thallium pentaphosphide (TlP₅) (Pmc2₁, orthorhombic) by HSE06 → computed energy gap 1.7 eV
double perovskite Ba₂ScNbO₆ by r²SCAN shifted to the HSE06 gap → direct-transition absorption onset at α = 10 × 10⁴ cm⁻¹ 4.81 eV, α at 589 nm (direct transitions only) 0.00 per μm, ideal solar cell efficiency η (thickness L = 0.5 μm, direct absorption) 0.0 %
CrRh₄AuGa₂ (P4/mmm, tetragonal) by r2SCAN (remark: metallic, and in good metals electrons carry most of the heat) → ratio of bulk modulus to shear modulus 2.70, longitudinal sound velocity 5.12 km s⁻¹, shear sound velocity 2.55 km s⁻¹, average sound velocity 2.86 km s⁻¹, Debye temp. 352 K, κ_L,min 0.97 W/m·K
Sr₂Ni(SeO₃)₃ (P1̄, triclinic) by r²SCAN+U → shear modulus 24.9 GPa, Young's modulus E 63.8 GPa, Poisson's ratio (μ) 0.28, ρ_calc 4.54 g/cm^3, bulk modulus (K) 48.3 GPa, A^U 0.49
Cs₂(HF)(HF₂)Cl (Fmm2, orthorhombic) by r²SCAN shifted to the HSE06 gap → direct-transition absorption onset at α = 1 × 10⁴ cm⁻¹ 7.20 eV, computed excess of the optical onset over the energy gap 0.12 eV, direct-transition absorption onset at α = 10 × 10⁴ cm⁻¹ 8.36 eV, α at 589 nm (direct transitions only) 0.00 per μm, ideal solar cell efficiency η (thickness L = 0.5 μm, direct absorption) 0.0 %
Ba₂Mn₃Sb₂O₂ (I4/mmm, tetragonal) by r2SCAN (remark: metallic, and in good metals electrons carry most of the heat) → ratio of bulk modulus to shear modulus 1.49, longitudinal sound velocity 4.15 km s⁻¹, shear sound velocity 2.47 km s⁻¹, average sound velocity 2.73 km s⁻¹, Debye temp. 291 K, κ_L,min 0.65 W/m·K
C₁₀H₁₀ClN₃O₂S (P1̄, triclinic) by HSE06 → computed energy gap 2.7 eV
rock-salt rubidium chloride (Fm3̄m, cubic) by r²SCAN+rVV10 shifted to the HSE06 gap → direct-transition absorption onset at α = 10 × 10⁴ cm⁻¹ 7.14 eV, α at 589 nm (direct transitions only) 0.00 per μm, ideal solar cell efficiency η (thickness L = 0.5 μm, direct absorption) 0.0 %
ErCu₄Cd (F4̄3m, cubic) by r2SCAN → mean atomic volume 15 A^3/atom; vs observed: volume 15.40 Å³/atom (diffraction)
GaIrS3 (P21/m) by r²SCAN+rVV10 → formation energy -0.6 eV atom⁻¹
Fe₂CoPt₄Cu (P4mm, tetragonal) by r2SCAN → magnitude of C_Q(Cu) 0.918 MHz, highest nuclear quadrupole resonance frequency of copper 0.459 MHz
Ca₂Pd₃Sb (R3̄m, rhombohedral) by r2SCAN → ε_2^inter(0.5 eV) 66, ε_2^inter(0.75 eV) 51, ε_2^inter(1 eV) 32, ε_2^inter(1.25 eV) 22, ε_2^inter(1.5 eV) 15, ε_2^inter(2 eV) 12
In2CrF5 (C2/m) by HSE06 → computed direct band gap 2.62 eV
CaNiGa₃ (I4mm, tetragonal) by r2SCAN → volume-normalized absorption cross section of a small nanosphere in water (400–700 nm) 20 μm²/μm³, volume-normalized absorption cross section of a small nanosphere in water (700–1350 nm) 4.5 μm²/μm³
Y₂Ni₃RhSi₄ (P4̄m2, tetragonal) by r2SCAN → CIELAB lightness L* 75, CIELAB a* 1, b* 4, metric chroma C*_ab 4
RbAg₅S₃ (P6̄2c, hexagonal) by r²SCAN shifted to the HSE06 gap → computed excess of the optical onset over the energy gap 0.74 eV, direct-transition absorption onset at α = 10 × 10⁴ cm⁻¹ 2.71 eV, α at 589 nm (direct transitions only) 2.1 per μm, ideal solar cell efficiency η (thickness L = 0.5 μm, direct absorption) 12.8 %